DFT results

Formula	Symmetry	System	Functional	Remark	Result	experiment
Sn3Cd3S4Se2	C2/m, No. 12	-	PET-MAD-S 1.6 (machine-learned potential)	without LO-TO splitting	highest optical phonon frequency at Γ 228 cm⁻¹	-
IrZnBr6	R-3, No. 148	-	PET-OMAD-S (machine-learned potential)	-	volume 24 Å3/atom	-
Pd8Mn	I4/mmm, No. 139	-1.5% biaxial strain parallel to (110)	LDA	-	average DOS within approximately ±0.2 eV of the Fermi level 1.487 states/eV per atom; spin polarization near the Fermi level 16.28 %; maximum spin magnetic moment on a single atom 3.697 Bohr magnetons	-
AlInPSb	P2221, No. 17	-	PBEsol	-	enthalpy of formation -0.2 eV atom⁻¹	-
InRhCe	P-62m, No. 189	-1.5% biaxial strain parallel to (0001)	r²SCAN	-	out-of-plane strain ε⊥ for the (0001) orientation 2.223 %	-
SnGaIrCa	Cmc21, No. 36	pressurized to 2 GPa	SevenNet-0 (machine-learned potential)	-	volume 20 Å3/atom	-
Hf2S2SeTe	Cm	at 4 GPa	HSE06+D3(BJ)	doubtful	calculated band-gap energy 0.2 eV	-
Au2V	Immm, No. 71	-	PBEsol	not the ground state	bulk elastic modulus 171 GPa	-
CuSnGeO5	C2/c	-	SevenNet-l3i5 (machine-learned potential)	-	volume 13 Å3/atom	-
In3GaAl4SbAs7	Pm	-	HSE06	-	calculated direct gap Eg,dir 0.775 eV	-
Pd2CoMgB	P4/mmm, No. 123	-	PET-OMat-S (machine-learned potential)	-	bulk elastic modulus 144 GPa	-
γ′-Co4N	-	+2.25% biaxial strain parallel to (001)	PBEsol+DMFT	-	maximum PM-phase persistent d-shell moment 1.769 Bohr magnetons; largest unscreened (instantaneous) d-shell local moment 1.934 Bohr magnetons	-
L12 TiIr3	Pm-3m	-	WC	-	volume 14 Å3/atom	volume 14.36 Å³/atom (diffraction)
Sn2Ca3O7	I4/mmm, No. 139	-	PET-MAD-S 1.6 (machine-learned potential)	-	min. optical phonon freq. at Γ (imag. as negative) -117.5 cm⁻¹	-
Hg2Be3Se3Te2	Cm	-	MACE-MPA-0 (machine-learned potential)	-	min. optical phonon freq. at Γ (imag. as negative) 27.01 cm⁻¹	-
Pb5SnS5Se	Pm	+2% uniaxial strain along [100], other dimensions held	r²SCAN	-	strain energy per atom 2.039 meV/atom; uniaxial normal stress (compression negative) 1.175 GPa	-
Ge3Si3C4	R3m, No. 160	pressurized to 2 GPa	GFN1-xTB (tight binding)	doubtful: it relaxed to a cell whose proportions differ from the given one's by over 8%	volume 14 Å3/atom	-
Ca4As2BrI	R-3m	-	PBEsol	-	hole effective mass (harmonic mean over directions) 0.543 mₑ; arithmetic mean of the Voigt and Reuss shear moduli 20.97 GPa; E_Hill 52.27 GPa; elastic stiffness c11 70.15 GPa; elastic stiffness c12 21.36 GPa	-
AuNaRbBr4	Pmmm, No. 47	-	r²SCAN	-	average DOS within approximately ±0.2 eV of the Fermi level 0.304 states/eV per atom	-
Au5AlP	P4/mmm, No. 123	-	OFR2	-	enthalpy of formation 0.0 eV atom⁻¹	-
In2B2NAs3	Amm2	at 3 GPa	HSE06	-	volume 17 Å3/atom	-
KCsSe	P4/nmm, No. 129	lattice fixed to that of CsTlSe	r²SCAN	-	calculated direct gap Eg,dir 2.615 eV	-
Ga2Ti6Se	Fm-3m, No. 225	-	SG4	-	Poisson's ratio from the Hill-averaged bulk and shear moduli 0.343; vL (polycrystal) 5.568 km s⁻¹; speed of sound (shear waves, polycrystal) 2.725 km s⁻¹; θD from elastic constants 352.0 K	-
SrBa4O5	C2/m	-	BEEF-vdW	doubtful: it includes the strain energy of another functional's geometry	enthalpy of formation -2.7 eV atom⁻¹	-
Au2CuP	P4/mmm	-	WC	doubtful	⟨vF⟩ 6.843 10⁵ m/s	-
Al2Zr	P6222, No. 180	lattice fixed to that of ZrSi2	r²SCAN	-	average DOS within approximately ±0.2 eV of the Fermi level 1.176 states/eV per atom; elastic stiffness c11 9.04 GPa; elastic stiffness c12 281.7 GPa; elastic stiffness c13 111.5 GPa; elastic stiffness c33 296.7 GPa; elastic stiffness c44 -458.2 GPa	-
C12H10Cl2CdN2O4	P-1, No. 2	-	LDA	doubtful	conduction-band effective mass 5.17 mₑ	-
VHfNbS6	R3	-	HSE06+D3(BJ)	-	maximum spin magnetic moment on a single atom 1.754 Bohr magnetons	-
Pt8Nb	I4/mmm, No. 139	-	r²SCAN	-	average DOS within approximately ±0.2 eV of the Fermi level 0.850 states/eV per atom	-
AlNaSiO4	I-4, No. 82	-	SevenNet-0+D3(BJ) (machine-learned potential)	-	bulk elastic modulus 58 GPa	AlNaSiO4 (calcium ferrite type, Pnma): bulk modulus 185 GPa (polycrystal, third-order Birch-Murnaghan fit, K' refined, diamond anvil cell XRD)
Hf2Al2BaO8	P-3, No. 147	-	r²SCAN	-	density 4.928 g/cm³; mean nearest-neighbor separation 1.852 angstrom; lattice constant a 5.671 angstrom; c-axis lattice parameter 8.182 angstrom; mean distance d_avg of the 4 nearest atoms from the Hf site 1.943 angstrom	-
POBr3	Pmn21, No. 31	lattice fixed to that of POCl3	MVS	-	calculated direct gap Eg,dir 4.223 eV	-